{"compound": "Na5PO4Te", "space_group": "P4/nmm", "method": "MACE-MPA-0 (machine-learned potential)", "formation energy from the elements [eV atom⁻¹]": -1.93}
{"compound": "wolframite-type NiMoO4", "space_group": "P2/c", "system": "spins 120° spiral", "method": "HSE06", "calculated E_g [eV]": 2.76, "expt.": "NiMoO4 (P2/c): band gap 1.7 eV (polycrystal, 295 K, optical reflectance edge)"}